DFT results

LDA predicts that MgZrSb (space group P4/nmm) has an atomic volume of 22.3 Å³ per atom.
r2SCAN+SOC predicts that monoclinic K2PtSeS (space group C2/c, No. 15) has an atomic volume of 25.7 Å³ per atom.
vdW-DF-C09 gives TaO2F (space group Imma) an atomic volume of 15.2 Å³ per atom.
r2SCAN+D3(BJ) predicts that RbYLuF7 (space group Amm2) has an atomic volume of 16.6 Å³ per atom.
r²SCAN gives tetragonal Cs4RbCuO2S (space group P4/mmm, No. 123) an atomic volume of 34.4 Å³ per atom.
MACE-MPA-0+D3(BJ) (machine-learned potential) predicts that orthorhombic YAlO3 (space group Pnma, No. 62) has an atomic volume of 10.3 Å³ per atom. When YAlO3 (P63/mmc) is measured, the volume is 12.34 Å³/atom (diffraction).
PET-MAD-S 1.6 (machine-learned potential) gives WMoRuPt (space group Pmmm) an atomic volume of 14.9 Å³ per atom.
r²SCAN predicts that orthorhombic TaCu2Al (space group Cmmm, No. 65) has an atomic volume of 13.7 Å³ per atom.